When Ti3WSi8 (Amm2) is calculated with DFT-LDA (remark: doubtful: it includes the strain energy of another functional's geometry), the formation energy per atom is -0.4 eV/atom.

We ran PBE+U on Eu$_{6}$Ru$_{12}$PdZn$_{4}$ (No. 229) and found that its formation energy per atom is 0.2 eV/atom.

When TaWMo (Fmm2) (-3% biaxial strain in the (001) plane) is calculated with MACE-MPA-0 (machine-learned potential), the E$_{strain}$ is 47.50 meV atom⁻¹ and the mean in-plane normal stress in the tension-positive convention is -15.79 GPa.

We ran DFT-LDA on NbWCN (No. 156) (remark: doubtful: it includes the strain energy of another functional's geometry) and found that its formation energy per atom is -0.9 eV/atom.

We ran GGA-PBEsol on YAlO3 (Imma) (+1.5% uniaxial strain along [001]) and found that its orientationally averaged effective hole mass (harmonic average) is 0.961 m_0, its E$_{strain}$ is 2.478 meV atom⁻¹ and its σ$_{uniaxial}$ (tensile > 0) is 5.493 GPa.

We ran r²SCAN on SrF2 (Pnma) and found that its orientationally averaged effective hole mass (harmonic average) is 2.323 m_0.

When Sc$_{2}$YN$_{3}$ (No. 164) is calculated with GGA-PBEsol, the cell volume per atom is 12 A^3/atom.

As measured, unstrained Sn (β-Sn, I41/amd) has a highest zone-centre phonon of 132.5 cm⁻¹ (Γ5 mode, neutron scattering). We ran GFN1-xTB (tight binding) on β-Sn (No. 141) (+1% biaxial strain in the (001) plane) (remark: without LO-TO splitting) and found that its highest Γ-point phonon frequency is 201 1/cm.

When MnCoB$_{8}$ (No. 10) (+3% biaxial strain in the (001) plane, other dimensions held) is calculated with GGA-PBE, the theoretical E$_{g}$ is 0.0 eV.

We ran BLYP on CsLaIrO4 (I4mm) (on the lattice of RbLaIrO4) and found that its theoretical E$_{g}$ is 0.0 eV.

When VAsBr (No. 65) (at 3 GPa) is calculated with r²SCAN, the N(E) within ~0.4 eV of E$_{F}$ is 0.483 states/eV per atom, the spin polarization near E$_{F}$ is 10.43 % and the largest on-site spin moment is 1.882 Bohr magnetons.

We ran HSE06@PBE on Cs$_{2}$Ba$_{2}$Cl$_{5}$Br (No. 65) (on the lattice of Cs2Pb2Cl5Br) and found that its theoretical minimum direct band gap is 5.790 eV.

When Ti$_{2}$RuAl$_{3}$ (No. 119) is calculated with GGA-PBEsol, the cell parameter a is 4.024 angstrom, the c is 22.66 angstrom, the ρ is 5.026 g/cc, the average nearest-neighbour interatomic distance is 2.665 angstrom, the shortest center-to-vertex distance in the Al coordination polyhedron is 2.581 angstrom and the maximum distance from Al to its first-shell neighbors is 2.916 angstrom.

As measured, unstrained Bi2O3 (P21/c) has a volume of 16.51 Å³/atom (diffraction). We ran GGA-PBEsol on alpha-Bi$_{2}$O$_{3}$ (No. 14) (+1.5% biaxial strain in the (010) plane) and found that its cell volume per atom is 16 A^3/atom.

When AuSn$_{3}$ (No. 123) is calculated with GGA-PBE (remark: without LO-TO splitting), the highest Γ-point phonon frequency is 146 1/cm.

We ran DFT-LDA on Ga2AlSb3 (P3m1) and found that its cell volume per atom is 28 A^3/atom.

We ran GGA-PBE on Ta$_{4}$VC$_{5}$ (No. 166) (-1% biaxial strain in the (0001) plane) and found that its N(E) within ~0.2 eV of E$_{F}$ is 0.387 states/eV per atom, its E$_{strain}$ is 4.103 meV atom⁻¹ and its mean in-plane normal stress in the tension-positive convention is -6.140 GPa.

When tetragonal SrSnO$_{3}$ is calculated with r²SCAN, the electron effective mass is 0.29 m_0.

We ran HSE06@PBE on Li2Si2O5 (Ccc2) (+3% biaxial strain in the (001) plane, other dimensions held) and found that its theoretical minimum direct band gap is 6.972 eV.

Experiment gives unstrained GaSb (sphalerite, F-43m) a Poisson's ratio of 0.3. We ran GGA-PBEsol on GaSb (No. 216) (on the lattice of InSb) (remark: doubtful) and found that its polycrystalline Poisson's ratio ν (Hill average) is 0.043.

When Ga8PAs6Sb (Pmm2) (-2% biaxial strain in the (001) plane) is calculated with PET-OMAD-S (machine-learned potential), the E$_{strain}$ is 5.841 meV atom⁻¹ and the mean in-plane normal stress in the tension-positive convention is -2.094 GPa.

When Rb2LiBiCl6 (P4/mmm) is calculated with PET-MAD-S 1.6 (machine-learned potential), the formation energy per atom is -1.8 eV/atom.

We ran GGA-PBE on FeCo3B4 (Pm) (+1% uniaxial strain along [001]) and found that its magnetization M is 0.1 μB/atom.

We ran r²SCAN on MnCo$_{2}$ (No. 164) (at 7.5 GPa) and found that its N(E) within ~0.2 eV of E$_{F}$ is 1.439 states/eV per atom and its average Fermi velocity is 3.068 10⁵ m/s.